Calculated properties

compound; symmetry; case; lab value; theory; volume [Å³/atom]
Zn2B2O5; C2, #5; -; -; HSE; 10.7
Sr2MnSbO6; I4/m; -; -; GGA-PBE; 12.9
Cd2NiO4; Fd-3m; -; -; r²SCAN; 12.7
CrAl8 intermetallic; P-31m, #162; -; -; r²SCAN; 15.5
CaPt2Si2; I4/mmm; no spin; -; r²SCAN; 17.4
rubidium perchlorate (RbClO4); Cmcm, #63; -; RbClO4 (Pnma): volume 16.82 Å³/atom (diffraction); r²SCAN; 17.0
Cs2AgBi intermetallic; Cmcm, #63; -; -; r2SCAN+rVV10; 40.8
lithium manganese fluoride LiMn2F6; P2_1/c, #14; -; -; r²SCAN; 11.4